Simulation summary

Sc8PdCu2 (C2/m) | PET-MAD-S 1.6 (machine-learned potential) (remark: without LO-TO splitting) | highest Γ-point phonon frequency: 269 cm⁻¹
hexagonal InCr4GeC2 (P-6m2), Al_{Ge}, site fraction 1/4 | LDA (remark: doubtful: the cells may be in different spin or electronic states, so their differences needn't come from the stated change) | total magnetization of the cell: 0.080 μB
monoclinic CdMn3Mg4S4Te4 (Cm) | SevenNet-0 (machine-learned potential) | bulk modulus K: 44 GPa
tetragonal silver copper aluminum telluride AgCuAl2Te4 (I-42m) | SOGGA | bulk modulus K: 56 GPa
Gd2S3-type Sc2O3 (Pnma), (1 0 0) surface plane, 11.2 Å thick layer | HSE06 | calculated minimum direct energy gap: 4.273 eV; vs measured: bulk Sc2O3 (Ia-3): band gap = 6.3 eV
tetragonal V-W-Fe compound VWFe2 (P4/mmm) | PBEsol (remark: without LO-TO splitting) | highest Γ-point phonon frequency: 310 cm⁻¹
trigonal Mn3LiS4F2 (P-3m1), Ge_{Mn} (next to 3 F and 3 S), site fraction 1/9 | rVV10 | substitutional energy: 0.21 eV
tetragonal Rb2N3I (P4/mbm), Se_{N} (5-fold site), site fraction 1/12 | r2SCAN+D3(BJ)-ATM | total magnetization of the cell: 1 μB | maximum atom-resolved spin moment: 0.228 μB
orthorhombic titanium vanadium tungsten nitride TiV2WN2 (Imm2), (1 0 0) surface plane, 7.9 Å thick layer | HSE12 (remark: doubtful: it includes the strain energy of another functional's geometry) | E_surf: 2.01 J m⁻²
tetragonal strontium calcium sulfide SrCaS4 (P4/nbm) | r2SCAN | calculated bandgap: 1.60 eV
perovskite NiLiH3, neutral V_{Ni}, 40-atom host supercell, chemical potentials taken from the elemental phases | r2SCAN+rVV10 | energy of formation: 0.65 eV
RbLaSe2 (R-3m), (11-20) surface, 8.8 Å film | PBEsol | ionization energy: 4.37 eV
rhombohedral yttrium lutetium oxide YLuO3 (R3c), (11-20) surface plane, 8.5 Å thick layer | WC (remark: doubtful: it includes the strain energy of another functional's geometry) | E_surf: 1.39 J m⁻²
Ca3SiO4Br2 (P-1), (110) surface, 8.8 Å film | GAM | ionization energy: 5.71 eV
monoclinic cobalt palladium arsenide CoPdAs6 (C2/m) | TASK (remark: doubtful) | electronic DOS in a window of about ±0.4 eV centered on the Fermi energy: 0.352 states/eV per atom
TlHgCl3 (Pnma), (010) surface, 6.4 Å film | HSE06 | electron affinity: 3.24 eV
rhombohedral Mn-Fe compound Mn3Fe4 (R3), Pt_{Fe} (site 2 of 2), site fraction 1/20 | PET-OMat-S (machine-learned potential) | substitutional energy: -0.14 eV
tetragonal Mn-Fe-Ni compound MnFe3Ni2 (P4mm) | PBEsol+DMFT | highest long-lived on-site d-electron moment in the paramagnetic (PM) phase: 3.158 μB | largest instantaneous d-shell magnetic moment: 3.419 μB
HfNbAg, (100) film, about 8 Å thick, with Au for the outermost Ag | vdW-DF-cx | calculated bandgap: 0.00 eV
trigonal tungsten aluminum nitride W5AlN6 (P3m1), neutral V_{Al}, 48 atoms/cell | GAM | electronic DOS in a window of about ±0.4 eV centered on the Fermi energy: 0.555 states/eV per atom
orthorhombic Fe-Ni-Cu compound Fe5Ni6Cu (Cmmm) | SevenNet-l3i5 (machine-learned potential) | volume: 11.3 A^3/atom
tetragonal CdGeN2 (I-42d) | PBEsol | volume: 13.0 A^3/atom
triclinic BiTeSe4 (P-1), isolated sheet, 1 layer thick | HSE06+D3(BJ) (remark: doubtful: it includes the strain energy of another functional's geometry) | formation enthalpy: 0.17 eV per atom
orthorhombic magnesium telluride MgTe2 (Pnnm), (0 1 0) surface plane, 7.0 Å thick layer | LDA | ionization energy: 5.00 eV